Calculated properties

fluorite-type plumbous fluoride was studied in LDA, where its elastic constant C33 equals 124 GPa, its elastic constant C44 equals 24.4 GPa and its elastic constant C66 equals 24.4 GPa. In the lab, it shows a C44 of 24.54 GPa (cubic, single crystal, 300 K).
hexagonal Y₅Pb₃ in P6₃/mcm was studied in rVV10, where its formation energy from the elements equals -0.54 eV atom⁻¹. In the lab, Y5Pb3 (P63/mcm) shows a formation enthalpy of -535.2 kJ/mol (direct isoperibol calorimetry).
Within BLYP, rutile zinc(II) fluoride in P4₂/mnm is found to have a total (electronic + ionic) dielectric constant of 8.8.
fcc calcium metal was studied in PBE0, where its effective isotropic shear modulus μ equals 11.4 GPa, its E (polycrystalline average) equals 28.1 GPa, its orientation-averaged Poisson's ratio equals 0.230, its elastic constant C11 equals 24.4 GPa, its elastic constant C12 equals 13.8 GPa and its elastic constant C13 equals 13.8 GPa. As measured, Ca (Fm-3m) has a shear modulus of 7.9 GPa, a Young's modulus of 20.7 GPa, a Poisson's ratio of 0.31 (polycrystal, 295 K), a C11 of 27.8 GPa (inelastic neutron scattering) and a C12 of 16 GPa (single crystal).